DFT results

We ran LDA on the (110) surface of Cd2SSe (P4/mmm) (5.5 Å film) and found that its electron affinity is 4.88 eV.
When Zn substituting for Li (site 2 of 2) in Li2CdSiGe2 (R3m) (1 in 8) is calculated with PBE, the substitution energy is 1.06 eV.
We ran PBEsol on the (010) surface of monoclinic Al1 Ga5 P6 (Cm) (film thickness 11.5 Å) and found that its surface energy is 0.87 J/m2.
Measurements on Bi2 Te3 (R-3m) find a volume of 33.87 Å³/atom (diffraction). We ran PBEsol+D3 on rhombohedral Bi2 Te3 (R-3m) and found that its volume is 33.2 Å³/atom.
When orthorhombic C3 Ta2 V1 (Immm) is calculated with rSCAN (remark: doubtful: it includes the strain energy of another functional's geometry), the formation energy is -0.66 eV/atom.
We ran MACE-MPA-0 (machine-learned potential) on Ta3Se2S2 (Cm) and found that its formation energy is -0.78 eV/atom.
When Ni substituting for Li (3-fold site) in LiCaSn (P-6m2) (1 in 12) is calculated with PBEsol, the substitution energy is 1.09 eV.
When the (10-10) surface of trigonal ordered Ge0.75Sn0.25 (P-3m1) (H-passivated thin film, t = 10.8 Å) is calculated with PBEsol, the calculated smallest direct gap is 0.265 eV.
We ran PBEsol on a F_O center (site 2 of 3) in orthorhombic K1 La1 O6 Ti2 (Amm2) (8.33% F-doped) and found that its lattice constant a is 7.872 Å, its lattice constant b is 5.512 Å, its lattice constant c is 5.512 Å, its mean distance from the doped site to its 2 nearest neighbours is 2.143 Å and its change in volume per atom is 1.166 %.
We ran r²SCAN on the (010) surface of monoclinic ordered Hf0.75Zr0.25N (C2/m) (film thickness 8.0 Å) and found that its work function is 3.54 eV.
We ran PBEsol on a neutral O interstitial in Ge2Si (Pm) (24-atom cell, Si-rich) (remark: doubtful: it includes the strain energy of another functional's geometry) and found that its formation energy is -3.07 eV.
When the (110) surface of CoPtAuCu (Pmm2) (6.7 Å film) is calculated with PBE, the surface energy is 1.30 J/m2.
When the (100) surface of LaRh2B2C (I4/mmm) (3.9 Å film) is calculated with r²SCAN, the work function is 3.69 eV.
We ran B3LYP on tetragonal PbTiO3 (+2% biaxial strain in the (001) plane) and found that its calculated widest gap near the Fermi level is 3.280 eV and its calculated gap between filled and empty levels is 3.280 eV.
We ran LDA on the (110) surface of diamond cubic Si (Fd-3m) (H-passivated thin film, t = 11.5 Å) and found that its ionization energy is 4.80 eV.
Experiment gives the (110) surface of GaAs (F-43m) an electron affinity of 4.07 eV (single crystal, (110) face, photoelectric threshold minus gap). When the (110) surface of zinc-blende GaAs (F-43m) (film thickness 10.2 Å) is calculated with HSE06@PBE, the electron affinity is 3.91 eV.
We ran PBEsol on the (111) surface of cubic Cs2SnBr6 (film thickness 6.2 Å) and found that its calculated band gap is 1.79 eV.
When the (010) surface of orthorhombic C1 Li1 (Immm) (film thickness 16.9 Å) is calculated with PBEsol, the mean distance to the nearest neighbour is 1.720 Å, the distance between the film's outermost nuclei is 15.54 Å and the shortest distance between two atoms is 1.257 Å.
When the (010) surface of PbSiGe2 (Cm) (8.4 Å film) is calculated with LDA (remark: doubtful), the density of states within about 0.2 eV of the Fermi level is 0.201 states/eV per atom.
When monoclinic Be2 S3 Se3 Zn4 (Cm) is calculated with PBEsol, the mean distance from S to its 4 nearest neighbours is 2.250 Å.
We ran HSE06 on a (111)-cut slab of H2 Sr1 (thickness: approx. 10 Å) and found that its electron affinity is 2.17 eV.
When the (110) surface of InGa2As3 (Cmc21) (8.0 Å film) is calculated with PBE, the calculated smallest direct gap is 1.349 eV.
When an Au_Rh center in tetragonal Al3 Rh1 (P4/mmm) (on 1 of 8 sublattice sites) is calculated with PBE, the lattice constant a is 2.846 Å, the lattice constant c is 7.641 Å, the mean distance from the doped site to its 12 nearest neighbours is 2.739 Å and the change in volume per atom is 0.719 %.
When the (110) surface of orthorhombic ordered Sn0.5Si0.5O2 (C2221) (film thickness 5.1 Å) is calculated with PBEsol, the electron affinity is 5.59 eV.
We ran PW91 on trigonal Cu2 Ir1 (P-3m1) (-1.5% biaxial epitaxial strain on (0001), i.e. {111} referred to the cubic parent cell) and found that its density of states within about 0.4 eV of the Fermi level is 0.668 states/eV per atom.
Experiment gives Li2 O3 Te1 (C2/m) a volume of 27.53 Å³/atom (diffraction). We ran PBE+D3(BJ) on monoclinic Li2 O3 Te1 (C2/c) and found that its volume is 13.0 Å³/atom.
We ran PBEsol on the (100) surface of laurionite-type HPbOBr (film thickness 10.9 Å) and found that its surface energy is 0.33 J/m2.
We ran r²SCAN on a neutral H_i center in CsCl-type KBr (potassium-rich, 32 atoms/cell) and found that its formation energy is 2.50 eV.
When monoclinic S1 Se2 Te1 Zn4 (Cm) is calculated with PBEsol, the density is 5.260 g/cm³, the mean distance to the nearest neighbour is 2.400 Å, the lattice constant a is 13.31 Å, the lattice constant b is 4.017 Å, the lattice constant c is 6.949 Å and the β of the conventional cell is 100.1 °.
We ran PBE on a neutral V_O center (site 5 of 6) in trigonal Mg1 O3 Zn2 (P3m1) (supercell size: 36 atoms) and found that its mean outward shift of the defect site's first shell of neighbours is -0.072 Å and its largest shift of a host atom is 0.306 Å.
When hexagonal Co6 Ta1 W1 (P-6m2) is calculated with PBEsol, the lattice constant a is 5.069 Å and the lattice constant c is 4.066 Å.
We ran PBE+D3 on Zn5S3Se2 (R3m) (remark: doubtful: it includes the strain energy of another functional's geometry) and found that its formation energy is -0.71 eV/atom.